BiBr3 (space group C2/m), biaxially strained by +0.5% in the (001) plane | rVV10 (remark: without LO-TO splitting) | maximum zone-center phonon frequency (no LO-TO splitting) 157 cm-1
CaZnOS (space group P63mc), +0.75% uniaxial strain along [11-20] | r2SCAN+D3(BJ) (remark: without LO-TO splitting) | maximum zone-center phonon frequency (no LO-TO splitting) 628 cm-1
CsRbLi4Cl6 (space group C2/m) | DFT-PBEsol (remark: without LO-TO splitting) | maximum zone-center phonon frequency (no LO-TO splitting) 357 cm-1
Heusler MnCo2Sb (space group Fm-3m) | DFT-r2SCAN (remark: without LO-TO splitting) | maximum zone-center phonon frequency (no LO-TO splitting) 240 cm-1
Cs2ZrCl6 (space group P-3m1), +1.5% uniaxial strain along [1-100], other dimensions held | DFT-PBEsol (remark: without LO-TO splitting) | maximum zone-center phonon frequency (no LO-TO splitting) 316 cm-1
In4AlGaP4Sb2 (space group P1) | PET-OMAD-S (machine-learned potential) (remark: without LO-TO splitting) | maximum zone-center phonon frequency (no LO-TO splitting) 406 cm-1
ZrSn2S6 (space group R-3) | MACE-MPA-0+D3(BJ) (machine-learned potential) (remark: without LO-TO splitting) | maximum zone-center phonon frequency (no LO-TO splitting) 325 cm-1
GeBi2Te4 (space group R-3m), -1.5% uniaxial strain along [0001] | r2SCAN+rVV10 (remark: without LO-TO splitting) | maximum zone-center phonon frequency (no LO-TO splitting) 152 cm-1; vs experiment: unstrained GeBi2Te4 (R-3m): highest zone-centre phonon 159.8 cm⁻¹ (single crystal, 4 K, Raman scattering)
Al3BN3P (space group P3m1), constrained to the Ga3BN3P lattice | DFT-r2SCAN (remark: without LO-TO splitting) | maximum zone-center phonon frequency (no LO-TO splitting) 847 cm-1
CsAuCdSe2 (space group Cmme), biaxially strained by +0.75% in the (001) plane | DFT-PBEsol (remark: without LO-TO splitting) | maximum zone-center phonon frequency (no LO-TO splitting) 234 cm-1
vacancy-ordered double perovskite Cs2HfBr6 (space group Fm-3m), started as I4/m | DFT-r2SCAN (remark: without LO-TO splitting) | maximum zone-center phonon frequency (no LO-TO splitting) 200 cm-1
MgHg2Te3 (space group Cmc21) | CAM-B3LYP (remark: without LO-TO splitting) | maximum zone-center phonon frequency (no LO-TO splitting) 248 cm-1
anti-La2O3-type Mg3N2 | DFT-HSE06 (remark: without LO-TO splitting) | maximum zone-center phonon frequency (no LO-TO splitting) 554 cm-1
CaLaIr (space group P3m1), on the lattice of SrLaIr | DFT-HSE06 (remark: without LO-TO splitting) | maximum zone-center phonon frequency (no LO-TO splitting) 164 cm-1
V2Pt3 (space group I4/mmm) | MACE-MPA-0 (machine-learned potential) (remark: without LO-TO splitting) | maximum zone-center phonon frequency (no LO-TO splitting) 266 cm-1
WAs2 (space group C2/m), biaxially strained by -0.5% in the (001) plane | DFT-PBEsol (remark: without LO-TO splitting) | maximum zone-center phonon frequency (no LO-TO splitting) 302 cm-1